[GW (G₀W₀@r2SCAN)] FeRu3Ga12 (space group Amm2), +3.6% biaxial strain in the (001) plane, other dimensions held: computed band gap Eg = 0.52 eV
[HSE06] LiIrS2 (space group P-3m1): computed band gap Eg = 2.19 eV
[r²SCAN] HfZrO4 (space group I-4m2), external pressure of 2.5 GPa: computed band gap Eg = 4.64 eV
[r²SCAN] Mo2AuC (space group P6_3/mmc), at the lattice parameters of Nb2AuC: computed band gap Eg = 0.00 eV
[PBEsol] TiCoSi (space group Pnma): computed band gap Eg = 0.00 eV
[HSE06] Ti4NbCo (space group P4/mmm), strained +2.25% in shear between [001] and [100]: computed band gap Eg = 0.00 eV
[HISS] YZrTe (space group P4/nmm), at the lattice parameters of ScZrTe: computed band gap Eg = 0.00 eV
[MN12-SX] MgZnO2 (space group Pmmn), biaxially strained by +3% in the (100) plane, cell otherwise fixed: computed band gap Eg = 3.98 eV; vs expt.: Mg0.5Zn0.5O (alloy): band gap = 4.5 eV (film)
[PBEsol] GaIn3BAs5 (space group Cm): computed band gap Eg = 0.00 eV
[HSE06+D3(BJ)] ZrPtSe2Te2 (space group P3m1), under uniaxial strain of -0.75% in the [11-20] direction: computed band gap Eg = 0.00 eV
[HISS] K2PbF6 (space group P-3m1): computed band gap Eg = 6.88 eV
[WC] SnGe2Pb2 (space group Cm): computed band gap Eg = 0.00 eV
[r²SCAN] CaO, external pressure of 8 GPa: computed band gap Eg = 4.18 eV; vs expt.: CaO (Fm-3m) at ambient pressure: band gap = 6.9 eV (direct, optical)
[PBEsol] LiO (space group P-62m): computed band gap Eg = 1.89 eV; vs expt.: LiO (P63/mmc): optical gap = 3.0 eV (powder, 295 K, UV/Vis diffuse reflectance)
[HISS] AgGaCl3Br (space group P1): computed band gap Eg = 5.39 eV
[HSEsol] AuCu2PSe4 (space group I-42m): computed band gap Eg = 0.91 eV